Simulation summary

VHfN2 (P4/mmm), FM spin arrangement by DFT (PBEsol) -> net magnetic moment μ 0.2 μ_B/atom
Mn2Sb (P4/nmm), alternating spin-up and spin-down (100) planes by LAK -> net magnetic moment μ 0.0 μ_B/atom; vs observed: Mn2Sb (Cu2Sb (C38) type, P4/nmm): saturation moment per atom 0.624 μB (extrapolated to 0 K, magnetization)
MnNaO2 (P-1) by DFT (PBEsol) -> net magnetic moment μ 0.0 μ_B/atom
HfErC4 (Pmmm) by DFT (PBEsol) -> net magnetic moment μ 0.4 μ_B/atom
Mn2Cr3O8 (P63mc) by DFT (r2SCAN) -> net magnetic moment μ 1.2 μ_B/atom
InMn3Ti3P (Amm2), in the unit cell of Ti3Mn3InAs by DFT (PBEsol) (remark: doubtful) -> net magnetic moment μ 0.6 μ_B/atom
Al2TiLa3O9 (Cmmm) by LAK -> net magnetic moment μ 0.1 μ_B/atom
PdCoFe2 (R3m) by RPBE -> net magnetic moment μ 1.9 μ_B/atom
Fe2CsSiAs (I4mm), FM spin arrangement by DFT (PBE) -> net magnetic moment μ 0.5 μ_B/atom
TiMnLa2O6 (Fm-3m) by DFT (PBE) -> net magnetic moment μ 0.1 μ_B/atom
SnGaMn6 (P-6m2), alternating spin-up and spin-down (0001) planes by MS2 -> net magnetic moment μ 0.1 μ_B/atom
Sn2Mn (I4/mcm) by WC -> net magnetic moment μ 0.7 μ_B/atom
V3CuCs2F12 (C2/m) by DFT (r2SCAN) -> net magnetic moment μ 0.1 μ_B/atom
W2Ni2Mn2O9 (P-3c1) by PBE+U -> net magnetic moment μ 0.8 μ_B/atom
NiFeO2 (P4/mmm), (001) biaxial strain, ε = -2.25% by r2SCAN+rVV10 -> net magnetic moment μ 1.5 μ_B/atom
NiMnLi2F7 (Imma) by PBE+U -> net magnetic moment μ 0.5 μ_B/atom
SmO (F-43m), pressure: 12 GPa by DFT (PBE) -> net magnetic moment μ 3.0 μ_B/atom
rock salt HoAs, (110) biaxial strain, ε = +3% by revTPSS (remark: not the ground state) -> net magnetic moment μ 2.0 μ_B/atom
Ni2V2O3F9 (C2) by PBE+U -> net magnetic moment μ 0.3 μ_B/atom
Sn2FeMn5 (Amm2), pressure: 5 GPa by DFT (PBE) -> net magnetic moment μ 1.2 μ_B/atom
Zn6PrLaSi4 (P6/mmm), (0001) biaxial strain, ε = -1.2% by DFT (r2SCAN) -> net magnetic moment μ 0.2 μ_B/atom
Fe2PI (P-6m2) by HSEsol -> net magnetic moment μ 1.8 μ_B/atom
CoPt5Si2Ge (Pm) by DFT (PBE) -> net magnetic moment μ 0.1 μ_B/atom
HgMnSe2 (R3m) by DFT (PBEsol) (remark: not the ground state) -> net magnetic moment μ 1.2 μ_B/atom
FeNi (Pm-3m) by DFT (r2SCAN) -> net magnetic moment μ 1.9 μ_B/atom; vs observed: FeNi (alloy, Fm-3m): saturation moment per atom 1.64 μB (magnetic induction)
Co2PtPdNi4 (Pmmm) by DFT (PBE) -> net magnetic moment μ 0.9 μ_B/atom
kagome SnFe (P6/mmm) by DFT (LDA) (remark: not the ground state) -> net magnetic moment μ 0.9 μ_B/atom
FeLi2O3 (Cmc21), +2% biaxial strain parallel to (100), zero out-of-plane strain by LDA+U -> net magnetic moment μ 0.0 μ_B/atom
Fe3Co3Si2 (R3m), +1% biaxial strain in the (0001) plane by DFT (LDA) -> net magnetic moment μ 1.2 μ_B/atom; vs observed: unstrained Fe1.5Co1.5Si (alloy, Fm-3m): saturation moment per atom 1.405 μB (1.8 K, SQUID magnetometry)
Cu2Rh2Mn (P4/mmm) by DFT (PBE) -> net magnetic moment μ 0.0 μ_B/atom
Co3Mn (Pm-3m) by DFT (PBEsol) -> net magnetic moment μ 0.3 μ_B/atom; vs observed: Co0.75Mn0.25 (alloy, Fm-3m): saturation moment per atom 0.5 μB (magnetisation)
cubic CaRuO3 (Pm-3m) by DFT (r2SCAN) (remark: not the ground state) -> net magnetic moment μ 0.4 μ_B/atom